Calculated properties

Task: estimate the rev-vdW-DF2 result for NbMoSe4 [P-6m2, no. 187] (-3.6% equibiaxial strain in (0001)).
Answer: cell volume per atom 20.0 Å³/atom

Q: What does PBE+D3(BJ) give for ordered Sn0.5Si0.5O2 [Pmmm, no. 47] (P = 20 GPa)?
A: The cell volume per atom is 9.5 Å³/atom.

Q: What does DFT (PBE) give for Nb3Ni4B7 [Cmcm, no. 63]?
A: The cell volume per atom is 9.5 Å³/atom.

Q: What does SevenNet-l3i5 (machine-learned potential) give for Sr2TiMnO6 [P4/mmm, no. 123] (-1.6% equibiaxial strain in (001)) (remark: not the ground state)?
A: The cell volume per atom is 11.7 Å³/atom.

Q: What does rigid-ion Morse (force field) give for MnTiO3-I (-1.5% equibiaxial strain in (0001))?
A: The cell volume per atom is 11.0 Å³/atom.
In the lab, unstrained MnTiO3 (R-3) shows a volume of 10.89 Å³/atom (diffraction).

Q: What does DFT (PBE) give for CuAlCr4S8 [F-43m]?
A: The cell volume per atom is 17.7 Å³/atom.

Task: estimate the DFT (PBE) result for Si2CO6 [C222, no. 21].
Answer: cell volume per atom 11.8 Å³/atom

Task: estimate the PW91 result for TaVO5 [I4mm, no. 107].
Answer: cell volume per atom 17.2 Å³/atom
As measured, TaVO5 (Pnma) has a volume of 16.19 Å³/atom (diffraction).